CeMoO4Br (Pc): theory against experiment

Volume. In the lab it is 16.33 Å³/atom (296 K, diffraction). Calculations give 16.46 Å³/atom with r²SCAN+U.